DFT results

Q: What does r²SCAN give for Ca2AsF (#122)?
A: The calculated direct band gap is 1.44 eV.

Task: estimate the HSEsol result for KCaP (#129).
Answer: E_form -0.87 eV atom⁻¹

Task: estimate the r²SCAN+rVV10 result for KSnON (#156).
Answer: mean atomic volume 16.8 Å^3/atom

Q: What does r²SCAN give for Li4Al5O8 (R3m)?
A: The E_form is -2.72 eV atom⁻¹.

Task: estimate the r²SCAN result for CuRe2O8 (#12).
Answer: mean atomic volume 15.7 Å^3/atom

Q: What does GGA-PBE give for Cs2ReBr6 (Fm-3m)?
A: The D_calc is 4.54 g/cm3, the ΔE vs. competing phases is -60 meV per atom and the cohesive energy Ec is 3.01 eV atom⁻¹.

Task: estimate the HSE result for Lu3CN (#156).
Answer: D_calc 10.24 g/cm3 and ΔE vs. competing phases 41 meV per atom

Task: estimate the r²SCAN result for KCoAsO4 (R-3).
Answer: D_calc 3.77 g/cm3, ΔE vs. competing phases -9 meV per atom and cohesive energy Ec 4.41 eV atom⁻¹

Task: estimate the GGA-PBE result for CrB2 (Fd-3m).
Answer: magnetic moment 0.00 μB/atom

Q: What does r²SCAN+U give for MgCoCl4 (#10)?
A: The D_calc is 2.74 g/cm3 and the ΔE vs. competing phases is 2 meV per atom.

Q: What does r²SCAN give for TlUO3Cl (#11)?
A: The incompressibility is 30 GPa.

Q: What does r²SCAN give for CaMg4GeAs2 (#164)?
A: The mean atomic volume is 23.4 Å^3/atom.

Q: What does HSE give for BaThS6 (#200)?
A: The mean atomic volume is 22.1 Å^3/atom.

Q: What does HSE give for BaS2O7 (P2/c)?
A: The magnetic moment is 0.00 μB/atom.

Q: What does r²SCAN+U give for Fe2VO4 (#8) (remark: the magnetic order is undecided)?
A: The highest magnetic moment on any atom is 3.71 μ_B, the net magnetization is 0.31 T and the energy advantage of parallel spin alignment over the best alternative arrangement is -75 meV per magnetic atom.
Experimentally, Fe2VO4 (spinel, Fd-3m) has a saturation moment per atom of 0.109 μB (4 K).

Task: estimate the GGA-PBE result for CrP2O6 (I4122).
Answer: E_form -1.96 eV atom⁻¹

Task: estimate the r²SCAN+rVV10 result for K2CuFeBr6 (#14).
Answer: magnetic moment 0.00 μB/atom

Q: What does r²SCAN+U give for ZnV2O6 (I4/mmm)?
A: The mean atomic volume is 27.1 Å^3/atom.
Experiment gives ZnV2O6 (C2) a volume of 11.07 Å³/atom (diffraction).

Task: estimate the r²SCAN result for Ba8Ni (#187).
Answer: E_form -0.01 eV atom⁻¹

Task: estimate the HSEsol result for Be7Se4S3 (#146).
Answer: mean atomic volume 15.6 Å^3/atom

Q: What does the filling of voids (r²SCAN), in part estimated by learned potentials give for YNi4Si (#65) (element: H)?
A: The energy above competing phases after full H insertion is 50 meV per atom.

Task: estimate the r²SCAN result for Ta2V3Al (#194).
Answer: magnetic moment 0.00 μB/atom

Task: estimate the r²SCAN+rVV10 result for PbSnMo2S6 (P2).
Answer: magnetic moment 0.00 μB/atom

Q: What does GGA-PBE give for ErSCl (#59)?
A: The mean atomic volume is 30.4 Å^3/atom.